According to r2SCAN meta-GGA, L12 Cu3Pd (+1% equibiaxial strain in (111)) has a frequency of the lowest Γ-point optical mode (negative values denote imaginary frequencies) of 138.7 cm^-1.
According to revTPSS, ClCsI2Sn (Pmmm) has a volume of 42.8 Å^3/atom.
According to GGA-PBEsol, wurtzite CdTe (P63mc) has a Hill-averaged shear modulus GH of 13.83 GPa, a Young's modulus (Voigt–Reuss–Hill average) of 37.36 GPa, a C11 of 60.99 GPa, a C12 of 35.00 GPa and a C13 of 28.28 GPa. Measurements on CdTe (F-43m) find a shear modulus of 14.2 GPa. Measurements on CdTe (zincblende, F-43m) find a Young's modulus of 37 GPa.
At the HSE03 level, B2 ClTl shows a calculated minimum direct band gap of 2.796 eV. When it is measured, the smallest direct gap is 3.42 eV.
At the GGA-PBE level, InGaP2 (P3m1) (-2.25% biaxial strain in the (10-10) plane) shows a volume of 22.9 Å^3/atom.
At the PBE+U level, the vanadium silver fluoride V2AgF8 (P21/c) shows a maximum spin magnetic moment on a single atom of 1.650 Bohr magnetons.
At the PET-OMAD-S (machine-learned potential) level, Cd3PSb (Cmme) (remark: without LO-TO splitting) shows a top zone-centre optical mode of 280 cm^-1.
According to revTPSS, the cobalt gold silicide CoAuSi2 (Pmn21) (remark: doubtful: it includes the strain energy of another functional's geometry) has a formation energy of -0.16 eV/atom.
At the HSE06 hybrid DFT level, wurtzite MgTe (P63mc) (-0.5% equibiaxial strain in (0001)) shows a calculated Eg of 3.15 eV. In experiments on unstrained MgTe (β, wurtzite, P63mc), the band gap is 3.49 eV (direct).
According to GGA-PBEsol, the strontium tin silicide SrSn2Si2 (P-3m1) (uniaxial strain ε = +1.5% along [0001]) (remark: doubtful) has an electronic density of states near the Fermi level (within about 0.2 eV) of 0.274 states/eV per atom.
At the GGA-PBE level, the lead zirconium oxide PbZrO3 (I4/m) shows an a of 13.43 Å, a c-axis lattice parameter of 3.993 Å, a density of 6.386 g/cm^3, a mean nearest-neighbour distance of 2.039 Å and a shortest distance between lead and a neighbouring atom of 2.245 Å. As measured, PbZrO3 (Pbam) has a density of 8.3 g/cm³.
At the HSE06 hybrid DFT level, hexagonal BN shows a calculated Eg of 4.82 eV. In experiments on it, the band gap is 6.4 eV (hexagonal, approximate).
According to GGA-PBEsol, ordered Hf0.25Ti0.75Si (Pm) (-1% equibiaxial strain in (001)) has an electronic density of states near the Fermi level (within about 0.2 eV) of 0.291 states/eV per atom, an elastic strain energy of 2.825 meV/atom and an average in-plane stress (σxx + σyy)/2 (tensile > 0) of -2.983 GPa.
At the PBE0 level, ordered PbS0.4Se0.4Te0.2 (Amm2) (remark: doubtful: it includes the strain energy of another functional's geometry) shows an E − E(I4mm order, 60% unlike pairs) of 3.962 meV/atom.
At the HSE06@PBE level, an isolated sheet of ordered MoS1.5Te0.5 (in-plane strain: -1.5%, biaxial) shows a calculated minimum direct band gap of 2.087 eV.
According to MEAM (force field), intermetallic Mn2FeNi (P4/mmm) (+1% equibiaxial strain in (100)) has an elastic strain energy of 1.151 meV/atom and an average in-plane stress (σxx + σyy)/2 (tensile > 0) of 1.502 GPa.
At the GGA-PBEsol level, 24R-CSi (R3m) (-1.5% equibiaxial strain in (0001)) shows an electron effective mass of 0.48 m_e. Measurements on unstrained CSi (α, P63mc) find an electron mass of 0.6 m_e (averaged effective mass).
At the GGA-PBE level, CoO6P2 (P42/mnm) shows a volume of 8.5 Å^3/atom. Experiment gives CoO6P2 (C2/c) a volume of 11.84 Å³/atom (diffraction).
At the GGA-PBE level, the lanthanum gadolinium copper oxide LaGdCu2O4 (C2/m) shows a density of 5.825 g/cm^3, a mean nearest-neighbour distance of 1.963 Å, an a of 11.62 Å, a b-axis lattice constant of 3.745 Å, a c-axis lattice parameter of 6.496 Å and a lattice parameter β (conventional cell) of 100.6 degrees.
At the GGA-PBEsol level, the ruthenium nickel silicide RuNiSi2 (P21) (uniaxial strain ε = -1% along [001]) shows a d_max from Ru to its first coordination shell of 2.903 Å and a strain averaged over the two transverse directions of 0.323 %.
According to rVV10, the cobalt chloride CoCl2 (C2/m) has a mean bond length between the Co site and its 6 nearest neighbours of 2.454 Å.
According to GLLB-SC, ordered CdSe0.5Te0.5 (P3m1) (+2.4% equibiaxial strain in (0001)) has a calculated minimum direct band gap of 0.788 eV.
At the GGA-PBEsol level, Co3Fe (Pm-3m) (on the lattice of Pt3Fe) shows an electronic density of states near the Fermi level (within about 0.2 eV) of 1.380 states/eV per atom, a ⟨vF⟩ of 2.734 10⁵ m/s, a spin polarization P close to the Fermi level of -76.43 % and a maximum spin magnetic moment on a single atom of 2.899 Bohr magnetons.
At the rev-vdW-DF2 level, Al3B5N8 (Pmm2) shows an electron effective mass of 0.67 m_e.
At the PET-OMAD-S (machine-learned potential) level, full-Heusler LiPd2Si shows an isotropic aggregate VP of 4.937 km/s, a shear sound speed (polycrystalline) of 2.056 km/s and a Debye characteristic temperature from elastic data of 297.4 K. As measured, it has a Debye temperature of 230 K (polycrystal, calorimetric, T³ term of the low-temperature heat capacity).
At the r2SCAN meta-GGA level, intermetallic Co2Au (P63/mmc) (under 6 GPa pressure) shows an a of 4.225 Å, a c-axis lattice parameter of 5.124 Å, a density of 13.20 g/cm^3, a mean nearest-neighbour distance of 2.480 Å and a mean bond length between the Au site and its 11 nearest neighbours of 2.634 Å.
According to LAK, rutile GeO2 (P42/mnm) (-2% biaxial strain in the (001) plane) has a calculated Eg of 2.61 eV. When unstrained GeO2 (rutile, P42/mnm) is measured, the band gap is 4.6 eV (single crystal, spectroscopic ellipsometry).
At the r2SCAN+D3(BJ) level, InSbCl3I3 (P3) (remark: doubtful) shows a harmonic mean of the directional hole effective masses of 1.984 m_e.
At the GGA-PBE level, Sc2YN3 (Immm) (on the lattice of Sc2InN3) shows a calculated Eg of 0.00 eV.
According to DFT-LDA, ordered PbS0.2Te0.8 (C2/m) has a harmonic mean of the directional hole effective masses of 0.104 m_e.
At the PBE+U level, the thallium gold cobalt fluoride Tl2AuCoF6 (P-1) shows a formation energy of -1.87 eV/atom.
According to SCAN, intermetallic PtPdAuCd (P2/m) (remark: doubtful: it includes the strain energy of another functional's geometry) has a formation energy of -0.22 eV/atom.